Calculated properties

intermetallic Ti6NbAl5 (Cmmm), (010) in-plane biaxial strain of +2.4% / DFT (PBEsol) / density of states within about 0.4 eV of the Fermi level 0.908 states/eV per atom / energy relative to the unstrained cell 13.43 meV/atom / mean in-plane stress, positive in tension 5.271 GPa
intermetallic TiW2CrCo8 (P3m1) / DFT (PBEsol) / density of states within about 0.4 eV of the Fermi level 1.442 states/eV per atom / spin polarisation near the Fermi level -5.67 % / largest spin moment on one atom 1.954 μB
C21H12OSe2 (P2/c) / HSE06+D3(BJ) / hole mass (harmonic mean over directions) 1.663 m_e
intermetallic Mg6ZnGa2 (P-62m) / HSE06 hybrid DFT (remark: without LO-TO splitting) / highest zone-center phonon frequency 249 cm⁻¹
AlB5N4P2 (P-6m2) / DFT-LDA / theoretical smallest direct gap 1.059 eV
strontium tin oxide (Sr2SnO4) (P2_1/c), +0.8% strain applied along the [010] axis / DFT (PBEsol) / energy relative to the unstrained cell 0.342 meV/atom / uniaxial stress, positive in tension 0.974 GPa
lithium mercury thallium telluride (LiHg2TlTe4) (Fmm2) / PBE0-1/3 / theoretical band gap 1.90 eV
barium bismuth tantalum oxide (Ba2BiTaO6) (R-3), -1.6% strain applied along the [11-20] axis / DFT (PBEsol) (remark: doubtful: the cells may differ in a second way, such as a distortion that only some of them made, so their differences needn't come from the stated change) / mean electron effective mass 0.47 electron masses
intermetallic Pd3Co4Ru (Cm) / PET-OMat-S (machine-learned potential) / shear modulus (Hill average) 76.05 GPa / Young's modulus (Hill average) 192.2 GPa / Poisson's ratio (Hill average) 0.263 / longitudinal speed of sound in a polycrystal 4.764 km/s / transverse speed of sound in a polycrystal 2.700 km/s / elastic Debye temperature 379.6 K
MnO2 (I4/m) / r2SCAN meta-GGA (remark: not the ground state) / hole mass (harmonic mean over directions) 3.173 m_e / largest spin moment on one atom 2.879 μB [experimental value: MnO2 (P42/mnm): ordered moment = 2.34 μB (for Mn)]
intermetallic CuTi4Al5 (P4/mmm) / optB88-vdW / density of states within about 0.2 eV of the Fermi level 0.734 states/eV per atom
TiZnGa2 (P4/mmm) / WC / volume 14.7 Å³ per atom